Calculated properties

HSEsol predicts that reedmergnerite (NaSi₃BO₈) has a bulk modulus B of 74 GPa. In the lab, it shows a bulk modulus of 69 GPa (reedmergnerite, single crystal, high-pressure X-ray diffraction). optB86b-vdW gives phenakite (beryllium orthosilicate) a bulk modulus B of 180 GPa. Measurements on it find a bulk modulus of 212.8 GPa (isotropic average of measured elastic constants). optB88-vdW gives cubic caesium lead chloride a bulk modulus B of 25 GPa. As measured, CsPbCl3 (Pm-3m) has a bulk modulus of 20.5 GPa (cubic perovskite, single crystal, 323 K, adiabatic, Hill average from single-crystal elastic constants, ultrasonic pulse). RPA gives rock salt silver monochloride (r²SCAN-relaxed geometry) a bulk modulus B of 51 GPa. In experiments on it, the bulk modulus is 44 GPa. rev-vdW-DF2 predicts that wolframite-type indium orthotantalate has a bulk modulus B of 175 GPa. In experiments on it, the bulk modulus is 179 GPa (wolframite). r2SCAN predicts that alpha-beryllium monoxide has a bulk modulus B of 225 GPa. In experiments on it, the bulk modulus is 240 GPa. revPBE gives clinopyroxene FeCaSi₂O₆ a bulk modulus B of 90 GPa. Measurements on FeCaSi2O6 (C2/c) find a bulk modulus of 120 GPa (hedenbergite, single crystal, 298 K, adiabatic). vdW-DF-cx predicts that hcp yttrium (space group P6₃/mmc) has a bulk modulus B of 42 GPa. In experiments on Y (P63/mmc), the bulk modulus is 41.17 GPa (single crystal, ultrasonic pulse-echo elastic constants of Smith and Gjevre). PET-OMat, Reuss's bound at 300 K, on a structure that the potential relaxed and DFT didn't gives zinc-blende GaP (space group F-43m) a bulk modulus B of 73 GPa. As measured, GaP (F-43m) has a bulk modulus of 89 GPa (cubic). vdW-DF3-opt2 gives LiSrAlF6 (space group P-31c) a bulk modulus B of 64 GPa. r2SCAN predicts that trimanganese tetroxide (space group I4₁/amd) has a bulk modulus B of 142 GPa. In experiments on it, the bulk modulus is 132.6 GPa (synchrotron X-ray diffraction to 7.2 GPa). r2SCAN+D4 predicts that LaFe4Sb12 (space group Im-3) has a bulk modulus B of 78 GPa. Experimentally, it has a bulk modulus of 88.9 GPa (polycrystal, experimental value quoted from Recknagel et al.). HSEsol predicts that rhombohedral dibismuth tritelluride has a bulk modulus B of 29 GPa. In the lab, it shows a bulk modulus of 28.1 GPa (powder, equation-of-state fit below 3.2 GPa). rev-vdW-DF2 predicts that pyrochlore yttrium dititanate (space group Fd3̄m) has a bulk modulus B of 194 GPa. Measurements on it find a bulk modulus of 204 GPa (high-pressure X-ray diffraction). rVV10 gives Re₂P (space group Pnma) a bulk modulus B of 278 GPa. In experiments on it, the bulk modulus is 304 GPa (powder). r2SCAN+D3 gives tetraboron carbide (space group Cm) a bulk modulus B of 248 GPa. As measured, B4C (R-3m) has a bulk modulus of 247 GPa.